According to GFN1-xTB (tight binding), wurtzite indium(III) nitride (uniaxial [0001] strain of -1%) has a strain energy per atom of 0.546 meV/atom and a uniaxial stress (tension positive) of -1.013 GPa.
According to PET-OMAD-S (machine-learned potential), TaSi3C2Ge2 (Cm) has a ΔH_f of 0.1 eV per atom.
According to SevenNet-0 (machine-learned potential), SrCaSn2O6 (strontium calcium tin oxide) (P4/mmm) has a single-crystal elastic constant C44 of 66.59 GPa, a Poisson's ratio (Hill) of 0.268, a polycrystalline longitudinal elastic wave velocity v_l of 6.649 km s⁻¹, a transverse wave speed c_T in a polycrystalline solid of 3.745 km s⁻¹ and a θ_D from elastic constants of 518.8 K.
According to LDA, dimolybdenum nitride (I41/amd) (uniaxial [001] strain of +1%) has a volume per atom of 12 Å³ per atom. In the lab, unstrained Mo2N (I41/amd) shows a volume of 11.76 Å³/atom (diffraction).
At the PBE+D3(BJ) level, CoSnH3 (cobalt tin hydride) (Cmcm) (uniaxial [001] strain of -1.5%) shows a calculated energy band gap of 0.0 eV.
According to PBEsol, NbSnO4 (niobium tin oxide) (R-3m) has a volume per atom of 11 Å³ per atom.
At the HSE06@PBE level, chalcopyrite AgGaS2 (I-42d) (+2% biaxial strain in the (001) plane) shows a calculated direct band gap of 2.122 eV. Experiment gives unstrained AgGaS2 (chalcopyrite, I-42d) a band gap of 2.7 eV (298 K).
According to PBEsol, TaNbC2 (tantalum niobium carbide) (P-6m2) has a DOS within ~0.4 eV of E_F of 0.738 states/eV per atom.
According to PBE, HfTiSi4 (F222) (+2% uniaxial strain along [001]) has a calculated energy band gap of 0.0 eV.
At the PBEsol level, wurtzite LiF (P63mc) (+1% biaxial strain in the (11-20) plane) shows a static dielectric constant of 4. Experiment gives unstrained LiF (Fm-3m) a static permittivity of 9.1 (single crystal).
According to PBE, LaLuO3 (P3m1) has a static dielectric constant of 24. Experimentally, LaLuO3 (perovskite, Pnma) has a static permittivity of 22 (single crystal).
At the PBE level, TaTi2N3 (R32) shows a DOS within ~0.2 eV of E_F of 0.765 states/eV per atom.
According to GW (G0W0 from PBE), HfMoO5 (hafnium molybdenum oxide) (Pm) (uniaxial [100] strain of -3%) has a calculated energy band gap of 1.5 eV.
According to CHGNet 0.3.0 (machine-learned potential), rock-salt YAs (Fm-3m) (-2.25% uniaxial strain along [001]) has a lowest optical-branch frequency at the BZ center (negative for an imaginary mode) of 117.3 cm^-1.
According to revPBE, Ru3Co2Al5 intermetallic (P2/m) has a DOS within ~0.2 eV of E_F of 0.655 states/eV per atom.
According to AM05, SrTi2HfO6 (strontium titanium hafnium oxide) (P4/mmm) has a DOS within ~0.2 eV of E_F of 0.454 states/eV per atom.
At the PBE level, InAl3B2N6 (P3m1) shows a lattice parameter a of 3.040 Å, a unit cell dimension c of 14.94 Å, a ρ of 4.185 g cm⁻³ and a mean nearest-neighbour (NN) spacing of 1.757 Å.
At the rSCAN level, wurtzite InP (P63mc) (at 0.5 GPa) shows a calculated energy band gap of 1.1 eV. In experiments on InP (P63mc), the band gap is 1.42 eV (nanostructure, 300 K, photoluminescence).
According to HSE06@PBE, Pt2TlS3 (platinum thallium sulfide) (P-3m1) (ε_biax = +0.75% in the (0001) plane) has a calculated energy band gap of 1.6 eV.
At the PW91 level, W2IrCu intermetallic (Pmm2) (at the lattice parameters of W2IrPt) shows a DOS within ~0.2 eV of E_F of 0.688 states/eV per atom and a Fermi velocity averaged over the Fermi surface of 3.893 10⁵ m/s.
At the r2SCAN level, Y2AlSi2 (yttrium aluminum silicide) (Immm) (uniaxial [010] strain of +1.5%) shows a volume per atom of 20 Å³ per atom. Experimentally, unstrained Y2AlSi2 (Immm) has a volume of 20.17 Å³/atom (diffraction).
At the GW (G0W0 from PBE) level, ScInN2 (scandium indium nitride) (R-3m) (uniaxial [0001] strain of +0.75%) shows a calculated energy band gap of 2.6 eV.
At the r2SCAN+rVV10 level, GaBNP (P-6m2) (+1% (0001) biaxial strain, out-of-plane dimension fixed) shows an average electron effective mass of 0.26 m0.
At the r2SCAN level, Mg2Zn3O5 (magnesium zinc oxide) (Imm2) shows a calculated energy band gap of 1.9 eV. Measurements on Zn0.6Mg0.4O (alloy, wurtzite, P63mc) find an optical gap of 4.35 eV (film, 298 K, direct-gap plot, excitonic edge, barrier layer, optical transmittance).
According to PW91, Nb2AlC MAX phase (P63/mmc) has a DOS within ~0.2 eV of E_F of 0.398 states/eV per atom.
At the PBE+D2 level, In3GaO6 (indium gallium oxide) (R3) shows a calculated energy band gap of 1.1 eV.
At the GW (G0W0 from PBE) level, aluminium tantalate (P-4m2) (at 8 GPa) shows a calculated direct band gap of 4.720 eV.
According to PBE+D3(BJ), HfPtS4 (hafnium platinum sulfide) (P2/m) (ε_biax = +1.6% in the (100) plane) (remark: doubtful) has an average high-frequency dielectric constant of 12.38 and a directionally averaged long-wavelength refractive index of 3.518.
According to PBE+U, Fe2P3O10 (P21/m) has a maximum local spin moment of 4.110 Bohr magnetons.
According to r2SCAN, Cu5FBr4 (I4/mmm) (at 6 GPa) has a DOS within ~0.2 eV of E_F of 0.034 states/eV per atom.
According to HSE06, cadmium(II) sulfide (Fm-3m) (at the lattice parameters of CdSe) has a calculated energy band gap of 1.2 eV. In the lab, unstrained CdS (phase not stated) shows a band gap of 2.4 eV (bulk crystal).
At the WC level, anatase-type ZrO2 (I41/amd) (remark: doubtful: it includes the strain energy of another functional's geometry) shows an energy relative to the fluorite phase of 7.98 meV/atom.